DFT results

Compound, Symmetry, expt., Functional, Bulk modulus [GPa]
α-WB, I41/amd, "bulk modulus = 381 GPa (powder, radial X-ray diffraction in a diamond anvil cell to 36 GPa)", DFT-PBEsol, 361